Computed values

- C6H2N3O7Tl (P21/c): r2SCAN+rVV10 V/N 11.5 Å³/atom [experimental value: volume 12.70 Å³/atom (diffraction)]